According to MS-PBEl, Rh7Li [Fm-3m] has an atomic volume of 13.4 Å^3/atom.

According to DFT-HSE06, Ga2InBSb4 [R3m] (at 1 GPa) has an atomic volume of 27.1 Å^3/atom.

According to PBEsol+DMFT, Ir3AgNi [Cm] has a maximum PM-phase persistent d-shell moment of 0.194 Bohr magnetons, a largest instantaneous d-electron local moment of 1.053 Bohr magnetons and a quasiparticle mass enhancement 1/Z of 1.208.

At the Hartree-Fock level, InNbP2O8 [C2/m] shows a calculated bandgap energy of 9.39 eV.

At the TASK level, MoV2Se4Te2 [P-6m2] shows a DOS within ~0.2 eV of EF of 0.281 states/eV per atom, a spin polarisation near the Fermi level of 38.17 % and a largest single-site spin moment (m_max) of 1.483 Bohr magnetons.

At the DFT (LDA) level, NaCl-type tin monophosphide shows a DOS within ~0.2 eV of EF of 0.313 states/eV per atom and a mean carrier speed at the Fermi energy of 14.19 10⁵ m/s.

In experiments on unstrained Pd3Ti (Pm-3m), the volume is 13.94 Å³/atom (diffraction). At the DFT (LDA) level, L12 Pd3Ti (-1.2% biaxial strain in the (111) plane) shows an atomic volume of 13.8 Å^3/atom.

According to DFT-PBEsol, GdSb2O4Cl [P4/mmm] has a density of 6.727 g/cm³, an average nearest-neighbor distance ⟨dNN⟩ of 2.321 Å, a unit cell dimension a of 3.777 Å, a unit-cell edge length c of 8.654 Å and a Gd-site bond length averaged over the 8 nearest neighbours of 2.369 Å.

At the OFR2 level, AsSe2 [R-3m] (remark: doubtful: it includes the strain energy of another functional's geometry) shows a formation energy from the elements of -0.02 eV per atom.

At the M11 level, Bi2Si3O9 [P63/m] (-1.2% uniaxial strain along [1-100]) shows a calculated min. direct gap of 10.58 eV.

Experimentally, WS2 (R3m) has a volume of 17.74 Å³/atom (diffraction). According to r²SCAN+rVV10, 1T-tungsten disulfide has an atomic volume of 18.1 Å^3/atom.

According to rMS-RPBEl, Pb2BaTe3 [P-3m1] (+0.5% biaxial strain in the (0001) plane) has an atomic volume of 38.4 Å^3/atom.